According to PBE, InYN$_2$ (space group P4/mmm) (at 3 GPa) has a unit cell dimension a of 3.391 angstrom, a cell parameter along the c axis of 4.795 angstrom, a ρ$_{calc}$ of 6.979 g/cm^3, an average distance from each atom to its closest neighbor of 2.398 angstrom and a mean bond length between the Y site and its 6 nearest neighbours of 2.398 angstrom.
According to PBEsol, CoBaSO (space group Cmcm) (ε_[010] = +0.75%, uniaxial) has a unit cell dimension a of 3.880 angstrom, a unit-cell parameter b of 12.59 angstrom, a cell parameter along the c axis of 6.012 angstrom, a ρ$_{calc}$ of 5.524 g/cm^3, an average distance from each atom to its closest neighbor of 2.227 angstrom and a shortest S–neighbor distance in the first coordination shell of 2.263 angstrom. Measurements on CoBaSO (Cmcm) find a = 3.988, b = 12.755, c = 6.107 Å (X-ray powder diffraction, on the paper's own axes).
At the PBE level, Nb$_2$O$_5$ (space group Cmmm) shows a unit cell dimension a of 3.851 angstrom, a unit-cell parameter b of 13.18 angstrom, a cell parameter along the c axis of 3.881 angstrom, a ρ$_{calc}$ of 4.481 g/cm^3 and an average distance from each atom to its closest neighbor of 1.943 angstrom. In the lab, Nb2O5 (phase not stated) shows a density of 4.47 g/cm³ (given as specific gravity).
According to PBEsol, PbGeSi$_{14}$ (space group P$\bar{4}$2m) has a unit cell dimension a of 5.527 angstrom, a cell parameter along the c axis of 11.06 angstrom, a ρ$_{calc}$ of 3.307 g/cm^3, an average distance from each atom to its closest neighbor of 2.378 angstrom, a shortest Ge–neighbor distance in the first coordination shell of 2.384 angstrom and a d$_{max}$ from Ge to its first coordination shell of 2.384 angstrom.
According to PBEsol, SnGeSb$_2$Te$_5$ (space group Cm) ((010) biaxial strain, ε = +2%) has a unit cell dimension a of 13.75 angstrom, a unit-cell parameter b of 6.096 angstrom, a cell parameter along the c axis of 9.679 angstrom, a ρ$_{calc}$ of 6.130 g/cm^3, an average distance from each atom to its closest neighbor of 2.897 angstrom and a shortest Te–neighbor distance in the first coordination shell of 2.817 angstrom. Experimentally, unstrained SnGeSb2Te5 (trigonal, P-3m1) has a density of 6.46 g/cm³ (X-ray density).
According to PBE, BaSrPt10 (space group P6/mmm) has a unit cell dimension a of 5.540 angstrom, a cell parameter along the c axis of 8.764 angstrom, a ρ$_{calc}$ of 15.51 g/cm^3 and an average distance from each atom to its closest neighbor of 2.790 angstrom.
According to PBE, Ni$_3$Pd$_3$FeMn (space group Amm2) (ε_[010] = -0.75%, uniaxial) has a unit cell dimension a of 3.753 angstrom, a unit-cell parameter b of 7.506 angstrom, a cell parameter along the c axis of 7.451 angstrom, a ρ$_{calc}$ of 9.591 g/cm^3, an average distance from each atom to its closest neighbor of 2.584 angstrom and a shortest Mn–neighbor distance in the first coordination shell of 2.583 angstrom.
According to PBEsol, Cu$_3$NaO$_2$ (space group R$\bar{3}$m) (remark: doubtful) has a unit cell dimension a of 6.002 angstrom.
According to PBEsol, ordered Ga$_{0.25}$Al$_{0.75}$S (space group I$\bar{4}$2m) (at 7.5 GPa) has a unit cell dimension a of 6.872 angstrom, a cell parameter along the c axis of 5.675 angstrom, a ρ$_{calc}$ of 3.457 g/cm^3, an average distance from each atom to its closest neighbor of 2.397 angstrom, a shortest S–neighbor distance in the first coordination shell of 2.246 angstrom and a d$_{max}$ from S to its first coordination shell of 2.270 angstrom.
According to r2SCAN, Zr2Rh (space group I4/mcm) (-2.25% biaxial strain in the (001) plane) has a unit cell dimension a of 6.346 angstrom, a cell parameter along the c axis of 5.791 angstrom, a ρ$_{calc}$ of 8.126 g/cm^3, an average distance from each atom to its closest neighbor of 2.769 angstrom, a shortest Rh–neighbor distance in the first coordination shell of 2.769 angstrom and a d$_{max}$ from Rh to its first coordination shell of 2.896 angstrom. Experiment gives unstrained Zr2Rh (I4/mcm) a = 6.496, c = 5.605 Å.
According to PBE, ErCo4B (space group P6/mmm) has a unit cell dimension a of 4.976 angstrom and a cell parameter along the c axis of 6.812 angstrom. Experimentally, ErCo4B (P6/mmm) has a = 4.979 Å (CeCo4B type, 298 K).
At the PBE+D3(BJ) level, Al$_2$B$_4$N$_5$As (space group P3m1) shows a unit cell dimension a of 2.592 angstrom, a cell parameter along the c axis of 21.95 angstrom, a ρ$_{calc}$ of 3.149 g/cm^3, an average distance from each atom to its closest neighbor of 1.683 angstrom, a shortest Al–neighbor distance in the first coordination shell of 1.825 angstrom and a d$_{max}$ from Al to its first coordination shell of 2.274 angstrom.
According to PBE, In$_6$Fe$_6$Pr (space group Immm) has a unit cell dimension a of 5.341 angstrom, a unit-cell parameter b of 9.259 angstrom and a cell parameter along the c axis of 9.381 angstrom.
According to rev-vdW-DF2, SnPbCO (space group P3m1) has a unit cell dimension a of 3.665 angstrom, a cell parameter along the c axis of 6.608 angstrom, a ρ$_{calc}$ of 7.647 g/cm^3 and an average distance from each atom to its closest neighbor of 2.221 angstrom.
At the r2SCAN level, ordered Cd$_{0.875}$Zn$_{0.125}$Se (space group P3m1) shows a unit cell dimension a of 4.294 angstrom, a cell parameter along the c axis of 28.20 angstrom, a ρ$_{calc}$ of 5.472 g/cm^3 and an average distance from each atom to its closest neighbor of 2.618 angstrom.
At the r2SCAN level, Au$_2$LiNaGe$_2$ (space group Imm2) ((100) biaxial strain, ε = +0.8%) shows a unit cell dimension a of 4.282 angstrom, a unit-cell parameter b of 6.987 angstrom, a cell parameter along the c axis of 7.656 angstrom, a ρ$_{calc}$ of 8.251 g/cm^3, an average distance from each atom to its closest neighbor of 2.681 angstrom and a shortest Li–neighbor distance in the first coordination shell of 2.985 angstrom.
At the PBE+D3(BJ) level, Ga2TeSe (space group R3m) shows a unit cell dimension a of 3.938 angstrom, a cell parameter along the c axis of 24.27 angstrom, a ρ$_{calc}$ of 5.287 g/cm^3, an average distance from each atom to its closest neighbor of 2.513 angstrom, a shortest Te–neighbor distance in the first coordination shell of 2.637 angstrom and a d$_{max}$ from Te to its first coordination shell of 2.637 angstrom.
At the r2SCAN level, TiHf$_2$GeO$_8$ (space group Cm) ((001) biaxial strain, ε = +0.5%) shows a unit cell dimension a of 12.60 angstrom, a unit-cell parameter b of 3.867 angstrom, a cell parameter along the c axis of 6.706 angstrom, a ρ$_{calc}$ of 6.437 g/cm^3, an average distance from each atom to its closest neighbor of 1.899 angstrom and a shortest O–neighbor distance in the first coordination shell of 1.743 angstrom.
According to PBEsol, NiCoSi$_4$ (space group R$\bar{3}$m) ((0001) biaxial strain, ε = -1.6%) has a unit cell dimension a of 3.709 angstrom, a cell parameter along the c axis of 37.47 angstrom, a ρ$_{calc}$ of 5.133 g/cm^3, an average distance from each atom to its closest neighbor of 2.270 angstrom, a shortest Co–neighbor distance in the first coordination shell of 2.251 angstrom and a d$_{max}$ from Co to its first coordination shell of 2.312 angstrom.
According to PBEsol, Zr$_2$PbBaO$_6$ (space group P4/mmm) has a unit cell dimension a of 4.168 angstrom, a cell parameter along the c axis of 8.330 angstrom, a ρ$_{calc}$ of 7.149 g/cm^3, an average distance from each atom to its closest neighbor of 2.251 angstrom, a shortest Pb–neighbor distance in the first coordination shell of 2.938 angstrom and a d$_{max}$ from Pb to its first coordination shell of 2.947 angstrom.
At the PBE level, Co$_3$IrSi$_4$ (space group R3) ((0001) biaxial strain, ε = -1%) shows a unit cell dimension a of 6.340 angstrom, a cell parameter along the c axis of 7.925 angstrom, a ρ$_{calc}$ of 8.693 g/cm^3, an average distance from each atom to its closest neighbor of 2.340 angstrom, a shortest Si–neighbor distance in the first coordination shell of 2.324 angstrom and a d$_{max}$ from Si to its first coordination shell of 2.919 angstrom.
According to PBEsol, VZrSe$_4$ (space group Pc) has a unit cell dimension a of 6.239 angstrom, a unit-cell parameter b of 6.321 angstrom, a cell parameter along the c axis of 6.541 angstrom, a ρ$_{calc}$ of 5.978 g/cm^3, an average distance from each atom to its closest neighbor of 2.521 angstrom and a conventional unit-cell parameter β of 99.41 degrees.
At the r2SCAN+rVV10 level, Pb$_2$CdMgO$_4$ (space group I4mm) ((001) biaxial strain, ε = +0.8%) shows a unit cell dimension a of 5.806 angstrom, a cell parameter along the c axis of 25.11 angstrom, a ρ$_{calc}$ of 7.240 g/cm^3, an average distance from each atom to its closest neighbor of 2.184 angstrom, a shortest Pb–neighbor distance in the first coordination shell of 2.339 angstrom and a d$_{max}$ from Pb to its first coordination shell of 2.353 angstrom.
According to PBEsol, Hf2TiC3 (space group P2/m) (-3.6% biaxial strain in the (001) plane) has a unit cell dimension a of 5.328 angstrom, a unit-cell parameter b of 3.080 angstrom, a cell parameter along the c axis of 7.982 angstrom, a ρ$_{calc}$ of 11.18 g/cm^3, an average distance from each atom to its closest neighbor of 2.201 angstrom and a shortest C–neighbor distance in the first coordination shell of 2.183 angstrom.